Simulation summary

MACE-MPA-0 (machine-learned potential) run on TiTa intermetallic (R-3m, No. 166) finished: enthalpy of formation = 0.14 eV per atom
PET-OMat-S (machine-learned potential) run on ordered ZrS1.75Se0.25 (R3m, No. 160) finished: enthalpy of formation = -1.53 eV per atom
DFT-PBEsol run on Li2SbNbO6 (R-3, No. 148) finished: enthalpy of formation = -2.22 eV per atom
DFT (LDA) run on TaWMo intermetallic (Fmm2, No. 42) finished: cell length a = 3.162 Å, lattice parameter b = 4.510 Å, cell parameter along the c axis = 13.36 Å, D_calc = 16.06 g/cm3, average nearest-neighbor distance = 2.702 Å, minimum first-shell coordination distance d_min of W = 2.679 Å
HSE06@PBE run on La3YO6 (lanthanum yttrium oxide) (P3m1, No. 156), under uniaxial strain of -2% in the [1-100] direction finished: calculated bandgap energy = 5.80 eV
PBE+D3 run on KAu3S2 (potassium gold sulfide) (C2/m, No. 12) (remark: doubtful: it includes the strain energy of another functional's geometry) finished: enthalpy of formation = -0.26 eV per atom
DFT-PBE run on Sm3Fe6Ga2 intermetallic (Im-3m, No. 229) finished: cell length a = 9.063 Å
DFT-r2SCAN run on GeBi2Se2Te2, 2D slab, +2% in-plane uniaxial strain perpendicular to the shortest lattice vector, other dimensions fixed (remark: doubtful) finished: work function Φ = 4.63 eV
HSEsol run on TiSi2O6 (C2, No. 5), ε_biax = +1.5% in the (001) plane, all other strains zero finished: calculated bandgap energy = 5.83 eV
DFT-PBE run on ordered In0.5Al0.5P0.5Sb0.5 (Pmm2, No. 25), (001) in-plane biaxial strain of +1% (remark: without LO-TO splitting) finished: ω_max(Γ) = 341 cm⁻¹
DFT-PBEsol run on ordered In0.5Ga0.5N (Cm, No. 8), under uniaxial strain of -1% in the [010] direction (remark: doubtful: the gap is so narrow that the bands may be inverted) finished: orientationally averaged effective hole mass (harmonic average) = 0.147 m_0
DFT-PBE run on B2 NiMn (Pm-3m) finished: average volume per atom = 12.4 Å^3/atom; vs observed: volume 13.23 Å³/atom (diffraction)